Bulk modulus: calculated and measured

C6I6 (P21/c). In the lab it is 10.3 GPa (high-pressure powder X-ray diffraction). Calculations give 16 GPa with r²SCAN+rVV10.

scheelite-type BaWO4. Measurements give 57 GPa (scheelite, powder x-ray diffraction under pressure) and 52 GPa (scheelite, 300 K, powder x-ray diffraction under pressure). Calculations give 63.3 GPa with r²SCAN, 50.7 GPa with BEEF-vdW, under hydrostatic pressure, 63.13 GPa with PBEsol, 55.3 GPa with PBE, 71.6 GPa with LDA, 59.6 GPa with PBE0, 59 GPa with HSE06 and 62.4 GPa with PBEsol, under hydrostatic pressure.

AuI (P42/ncm). In the lab it is 18.1 GPa (295 K, synchrotron powder XRD in a diamond-anvil cell to 3.3 GPa). Calculations give 17.53 GPa with optB88-vdW, 24.01 GPa with LDA, 18 GPa with r²SCAN+rVV10, 15.9 GPa with r²SCAN+D3(BJ), 15.69 GPa with rev-vdW-DF2, 9 GPa with r²SCAN, 14 GPa with r²SCAN+D4 and 19.13 GPa with PET-MAD-S 1.6+D3(BJ) (machine-learned potential).

CeCu2In (Fm-3m). In the lab it is 97 GPa (295 K, powder X-ray diffraction under pressure). Calculations give 79 GPa with r²SCAN and 81 GPa with PBE.

α-WB (I41/amd). Measurements give 381 GPa (powder, radial X-ray diffraction in a diamond anvil cell to 36 GPa). Calculations give 367 GPa with revTPSS, 367 GPa with r²SCAN+rVV10, 312 GPa with BLYP, 375 GPa with PBE0, 343 GPa with PBE, 376 GPa with LDA, 367 GPa with SCAN and 397 GPa with HSE06+D3.

PbAl2Si2O8 feldspar. Experiment gives 76.4 GPa (monoclinic feldspar, single crystal, 300 K, single-crystal XRD in diamond-anvil cell). Calculations give 75 GPa with r²SCAN.

PbGa2S4 (Fddd). Measurements give 47.3 GPa (high-pressure synchrotron powder XRD). Calculations give 49 GPa with r²SCAN+rVV10.

rock-salt LaTe (Fm-3m). In the lab it is 60.6 GPa and 55 GPa. Calculations give 67.2 GPa with LDA, 62.3 GPa with PBEsol, 60.1 GPa with HSE06, 62.2 GPa with revPBE+D3, 59.9 GPa with optB86b-vdW, 61.1 GPa with PBE0, 59 GPa with PBEsol, Reuss's bound at 300 K, on the crystal relaxed again in that and 58 GPa with r²SCAN.